At the r2SCAN meta-GGA level, the (001) surface of FePd6Au (space group P4/mmm) shows a γ_surf of 1.5 J/m².
At the r2SCAN meta-GGA level, L21 AlHfCu₂ shows a total magnetic moment per atom of 0.0 μ_B/atom.
At the r2SCAN+D3 level, 3R-NbSe₂ (space group R3m, #160) shows a mean atomic volume of 22 Å³ per atom. In experiments on it, the volume is 21.62 Å³/atom (diffraction).
At the r2SCAN+rVV10 level, In₂Pt₂K (space group I4/mmm, #139) shows a formation energy from the elements of -0.4 eV atom⁻¹.